At the HSE06 hybrid DFT level, HgAu₂Se₂ in C2/c shows a volume of 37.9 Å³ per atom. According to r2SCAN+U, K₅Co₂Fe₃O₁₀ in I4̄ has a volume of 15.3 Å³ per atom. According to r2SCAN meta-GGA, La₂AsTe in P6₃/mmc has a volume of 32.2 Å³ per atom. According to r2SCAN+rVV10, Mn6PtSn6 in Amm2 has a volume of 19.3 Å³ per atom. At the r2SCAN meta-GGA level, Li₂CdSnS₄ in Pc shows a volume of 22.9 Å³ per atom. In experiments on Li2CdSnS4 (Pmn21), the volume is 22.48 Å³/atom (296 K, diffraction). According to r2SCAN meta-GGA, Tl₄Cu₂Fe₄O₉ in Cm has a volume of 16.9 Å³ per atom. According to r2SCAN meta-GGA, HfMnIr₂ in Pmmm has a volume of 15.7 Å³ per atom. According to GGA-PBE, B₂O₃ in C2 (spin polarization neglected) has a volume of 28.6 Å³ per atom. As measured, B2O3 (P3121) has a volume of 9.05 Å³/atom (diffraction). According to r2SCAN+rVV10, BiTeCl in P3̄m1 has a volume of 33.1 Å³ per atom. According to r2SCAN+U, MnV₂O₅ in C2/c has a volume of 10.6 Å³ per atom. At the r2SCAN+D4 level, LuOBr in Pmmn shows a volume of 22.8 Å³ per atom. Experiment gives LuOBr (P4/nmm) a volume of 19.73 Å³/atom (293 K, diffraction). According to r2SCAN meta-GGA, WB3P5 in P3m1 has a volume of 13.2 Å³ per atom. At the r2SCAN+rVV10 level, FrCsTe in Pnma shows a volume of 49.2 Å³ per atom. According to r2SCAN+rVV10, BeSc(SH)₃S in P1 has a volume of 16.1 Å³ per atom. At the r2SCAN+rVV10 level, NaTl₂CrCl₆ in P3̄m1 shows a volume of 26.6 Å³ per atom. According to optB86b-vdW, SrSiI in P3̄m1 has a volume of 31.7 Å³ per atom. At the GGA-PBE level, PdZrF6 in R-3 shows a volume of 18.0 Å³ per atom. According to GGA-PBE, EuGe in Cmcm has a volume of 26.3 Å³ per atom. At the r2SCAN+U level, CrNb₂O₆ in Cmmm shows a volume of 13.3 Å³ per atom. At the r2SCAN+U level, Li₄MgCo₃O₈ in R3̄m shows a volume of 8.2 Å³ per atom. At the r2SCAN meta-GGA level, LaAsP4 in P-1 shows a volume of 22.2 Å³ per atom. According to r2SCAN meta-GGA, LiMnC in F-43m has a volume of 9.8 Å³ per atom. At the r2SCAN meta-GGA level, BeSiS₃ in C222₁ shows a volume of 18.2 Å³ per atom. According to r2SCAN+rVV10, YAgTe₂ in P4̄2₁m has a volume of 29.3 Å³ per atom.